{"compound": "AgBa2Cu2NaO4", "space_group": "P-1", "system": "neutral Va_Ba, supercell of 30 atoms", "method": "GGA-PBE", "calculated largest energy gap near the Fermi level [eV]": 1.767, "calculated HOMO-LUMO gap [eV]": 0.000}
{"compound": "1T-titanium diselenide", "system": "two-dimensional structure, 2 layers thick", "method": "DFT-LDA", "average DOS within approximately ±0.2 eV of the Fermi level [states/eV per atom]": 0.295}
{"compound": "ClInS4Sb2", "space_group": "C2/m", "system": "two-dimensional structure, layer count 1", "observed": "bulk ClInS4Sb2 (C2/m): band gap 1.8 eV (UV-vis diffuse reflectance)", "method": "r2SCAN+D3(BJ)", "calculated smallest direct gap [eV]": 1.853}
{"compound": "(001) potassium chloride surface", "system": "6.2-Å-thick slab", "observed": "surface energy 0.11 J/m² (single crystal, (001) face, 298 K, in air, cleavage)", "method": "r²SCAN", "remark": "doubtful: it includes the strain energy of another functional's geometry", "surface formation energy [J/m^2]": 0.15}